Simulation summary

AgAlS₂ (P3m1, #156) by HSE06 → volume 18.4 Å³ per atom [experiment: volume 18.14 Å³/atom (diffraction)]